Q: What does HSE give for a free-standing 2D crystal of carbon in R-3m, rhombohedral (5 layers) (remark: doubtful)?
A: The workfunction is 4.4 eV.
When C (graphene, P63/mmc) is measured, the work function is 4.34 eV (monolayer, film).